Calculations on In3Ga2N4As (Imm2) with PBEsol yield a DOS within ~0.2 eV of EF of 0.083 states/eV per atom. Experiment gives KCl (Fm-3m) a volume of 31.15 Å³/atom (diffraction). With PET-OMat-S+D3(BJ) (machine-learned potential), we obtain for rock-salt potassium chloride (Fm-3m) a volume of 30.7 Å^3/atom. Calculations on ordered GeS0.5Se0.5 (R-3m) with PBEsol yield a unit-cell parameter a of 3.856 Å, a unit-cell edge length c of 18.86 Å, a theoretical density of 5.255 g cm⁻³ and an average nearest-neighbor distance ⟨dNN⟩ of 2.706 Å. Calculations on ScGe2SbS5 (P3m1) with rev-vdW-DF2 yield a directionally averaged hole effective mass (harmonic mean) of 1.344 m_e. With PET-OMat-S (machine-learned potential), we obtain for Sn2Si4CGe5 (P3m1) a bulk modulus B of 64 GPa. With PBEsol, we obtain for YSc4AlN6 (P4mm) a volume of 11.4 Å^3/atom. With PET-OMat-S (machine-learned potential), we obtain for AuCuSbBi (P3m1) (remark: without LO-TO splitting) a highest-frequency Γ mode without LO–TO splitting of 178 cm⁻¹. Calculations on InCrF4 (P-43m) (constrained to the InTiF4 lattice) with PBEsol yield a DOS within ~0.2 eV of EF of 1.027 states/eV per atom and a spin polarization near the Fermi level of 100 %. With RPBE, we obtain for Y2PTe2S (P-3m1) a DOS within ~0.2 eV of EF of 1.025 states/eV per atom. With PBE, we obtain for Mg5In (P-62m) (+1.5% uniaxial strain along [0001], other dimensions held) an elastic strain energy of 0.997 meV/atom and a uniaxial stress σ (positive in tension) of 0.784 GPa. With PBEsol, we obtain for NbOsO4 (Cmmm) ([100] axis strained uniaxially by +2%) a DOS within ~0.2 eV of EF of 0.490 states/eV per atom. Calculations on TaBiV2O10 (P4) with HSEsol yield a calculated minimum direct band gap of 2.179 eV. With r2SCAN+rVV10, we obtain for Sc3C2F (P-3m1) (P-3m1-ordered, unlike-pair fraction 17%) (remark: doubtful: it includes the strain energy of another functional's geometry) an E − E(P-3m1 order, 33% unlike pairs) of 343.0 meV/atom. With PBEsol, we obtain for La2ScFeO6 (P4/mmm) (remark: doubtful) a spin polarization near the Fermi level of -77.85 % and a largest on-site spin moment of 2.109 μB. Calculations on PbCdSSe (R3m) (external pressure of 2 GPa) with PBEsol yield a volume strain εV of -2.752 %. When Bi2Se3 (Pnma) is measured, a = 11.83, b = 4.09, c = 11.62 Å (diffraction, on the paper's own axes). When Bi2Se3 (R-3m) is measured, the density is 7.51 g/cm³ (298 K). With LDA, we obtain for bismuth selenide (Bi2Se3) (Pnma) a unit-cell parameter a of 11.51 Å, a b lattice parameter of 4.075 Å, a unit-cell edge length c of 11.28 Å, a theoretical density of 8.224 g cm⁻³, an average nearest-neighbor distance ⟨dNN⟩ of 2.785 Å and a smallest first-neighbour distance of bismuth of 2.737 Å.